PI3 (P63): theory against experiment

Formation energy. Calculations give -0.078 eV/atom with r2SCAN, -0.028 eV/atom with optB86b-vdW, -0.054 eV/atom with r2SCAN+rVV10, -0.333 eV/atom with r2SCAN+D3(BJ), -0.06 eV/atom with r2SCAN+D4, -0.374 eV/atom with rev-vdW-DF2, -0.357 eV/atom with SevenNet-l3i5+D3(BJ) (machine-learned potential) and -0.03 eV/atom with HSE06+D3. In the lab it is -10.9 kcal/mol, or -0.118 eV/atom (formation enthalpy, hexagonal, 298 K), -46 kJ/mol, or -0.119 eV/atom (formation enthalpy, hexagonal, 298 K), -45.61 kJ/mol, or -0.11817 eV/atom (formation enthalpy, 298 K) and -59.32 kJ/mol, or -0.1537 eV/atom (formation enthalpy).

Lattice constant c. Calculations give 7.386 Å with r2SCAN+D3(BJ). In the lab it is 7.44 Å (hexagonal), 7.414 Å, 7.41 Å and 7.273 Å (hexagonal, single crystal).

Static dielectric constant. Calculations give 6.1 with r2SCAN+rVV10. In the lab it is 3.66 (293 K, at 375 MHz).

Lattice constant a. Calculations give 7.102 Å with r2SCAN+D3(BJ). Experiment gives 7.11 Å (hexagonal, single crystal) and 7.13 Å.

Density. Calculations give 4.236 g/cm³ with r2SCAN+D3(BJ), 4.45 g/cm³ with optB86b-vdW, 4.33 g/cm³ with r2SCAN+rVV10, 4.17 g/cm³ with r2SCAN+D4, 3.91 g/cm³ with r2SCAN and 4.59 g/cm³ with HSE06+D3. In the lab it is 4.18 g/cm³ (hexagonal, X-ray density).